DFT results

compound	space group	system	method	result	observed
Nb₃O₁₀Sr₄	I4/mmm, #139	-	DFT (r2SCAN)	formation energy -3.08 eV per atom	-
FePdW₂	P1̄, #2	-	DFT (r2SCAN)	density 14.82 g/cm³; energy above competing phases 28 meV/atom; cohesive energy 6.21 eV/atom; states at Fermi level 0.47 per eV per atom	-
Br₃GeRb₅Zn	C2/c, #15	-	DFT (r2SCAN)	formation energy -1.21 eV per atom	-
BiMoO₃	R3c, #161	(011̄2) slab	r²SCAN+rVV10	surface energy 1.01 J/m²	-
CoScVS4	P4122	-	r²SCAN+rVV10	density 3.60 g/cm³; energy above competing phases 50 meV/atom; cohesive energy 5.12 eV/atom; states at Fermi level 0.09 per eV per atom	-
Pd₂Si	I4/mmm, #139	-	DFT (r2SCAN)	volume 15.3 Å³ per atom	Pd2Si (P-62m): volume 13.94 Å³/atom (diffraction)
Ge₅MnNi₂Y₂	Ibam, #72	-	DFT (LDA)	twist of the spin spiral, by the generalised Bloch theorem 0 ° per nm	-
AcS₃Sb	Pnma, #62	no spin	r²SCAN+rVV10	density 6.03 g/cm³; cohesive energy 4.62 eV/atom	-
FeCoIrPt	P4mm	-	DFT (r2SCAN)	density 15.67 g/cm³; energy above competing phases 71 meV/atom; cohesive energy 5.68 eV/atom; states at Fermi level 0.68 per eV per atom	-
AlIS	Pca2₁, #29	-	rev-vdW-DF2	formation energy -0.94 eV per atom	-
Zr2WSe7	C2	-	r²SCAN+rVV10	volume 25.5 Å³ per atom	-
Cd₅KTi	Pmma, #51	no spin	DFT (r2SCAN)	density 5.90 g/cm³; cohesive energy 1.55 eV/atom; states at Fermi level 0.499 per eV per atom	-
As₂C₂Ca	Pm, #6	-	r²SCAN+rVV10	volume 17.4 Å³ per atom	-
BiScTe₃	R3̄m, #166	-	r²SCAN+rVV10	net magnetic moment 0.00 μB per atom	-
Sr3GeO5	P4/ncc	no spin	DFT (r2SCAN)	calculated least direct gap 3.67 eV	-
CoInPd₁₄Th₄	C2/m, #12	-	DFT (r2SCAN)	largest atomic moment 1.88 μB; magnetisation 0.00 T; size of the spin polarisation at Fermi level 0.00 %; lead of parallel spins over the best other order -15 meV per magnetic atom	-
NbCoAs	Pnma	-	DFT (r2SCAN)	spin polarisation of a current along its best direction 0.00 %; largest altermagnetic splitting 0.00 eV; mean altermagnetic splitting 0.000 eV; lead of the best altermagnetic order over the best other -25.9 meV per magnetic atom	-
Si₂Sr	Pnma, #62	(001) slab	DFT (r2SCAN)	ionization potential 3.38 eV	-
Co₂NbSi	P6₃/mmc, #194	-	PET-MAD, harmonic, on a structure that the potential relaxed and DFT didn't	lowest optical phonon at Γ (negative if imaginary) by a learned potential 133 cm⁻¹; highest phonon at Γ without the LO shift by a learned potential 396 cm⁻¹; lowest phonon among the waves that double the cell (negative if imaginary) by a learned potential 73 cm⁻¹; most imaginary phonon (negative, or 0 if there is none) by a learned potential 0 cm⁻¹; top of the phonon spectrum by a learned potential 404 cm⁻¹; mean phonon frequency by a learned potential 235 cm⁻¹	-
YMoO4	P-1	-	DFT (r2SCAN)	net magnetic moment 0.00 μB per atom	-
Ba₂FP	Pbca, #61	-	DFT (r2SCAN)	formation energy -2.34 eV per atom	-
CoSi₂Ta	Pnma, #62	-	DFT (r2SCAN)	formation energy -0.52 eV per atom	-
NbO₅Ti₂	P1̄, #2	-	r²SCAN+U	largest atomic moment 0.60 μB; magnetisation 0.00 T; lead of parallel spins over the best other order -6 meV per magnetic atom	-
BMoO₃	R3̄c, #167	-	r²SCAN+U	volume 10.2 Å³ per atom	-